Calculated properties

DFT-PBEsol predicts that O6 Sn1 Sr2 Ti1 (I4/m) (on the lattice of Sr2HfSnO6) has a mean distance to the nearest neighbour of 2.137 Å and a mean distance from the Ti site to its 6 nearest neighbours of 1.993 Å.
DFT (LDA) predicts that ZrWSiN (R3m) (at 15 GPa) has a density of states within about 0.2 eV of the Fermi level of 0.571 states/eV per atom and a mean Fermi velocity of 3.865 10⁵ m/s.
DFT-PBEsol predicts that CoCuSi2 (Pmc21) (+1% biaxial strain in the (001) plane) has a computed band gap of 0.00 eV.
DFT-PBE gives smithsonite (ZnCO3) (R-3c) (-3% biaxial strain in the (10-10) plane) a computed band gap of 3.68 eV.
PET-OMAD-S (machine-learned potential) gives ordered Hf0.5Ti0.5C (Cm) (remark: without LO-TO splitting) a highest zone-center phonon of 700 cm-1.
DFT-PBE gives C1 Cu3 Hg1 (Pm-3m) a volume of 12.9 Å³/atom.
r2SCAN+rVV10 gives Cs2PbGeI6 (Fm-3m) (+3% biaxial strain in the (001) plane) a volume of 47.1 Å³/atom.
DFT-PBE predicts that MnBi2Se4 (C2/m) (-1% biaxial strain in the (001) plane) has a largest spin moment on one atom of 4.673 μB. In the lab, unstrained MnBi2Se4 (C2/m) shows an ordered moment of 3.45 μB (single crystal, for Mn, 4.2 K, single-crystal neutron diffraction).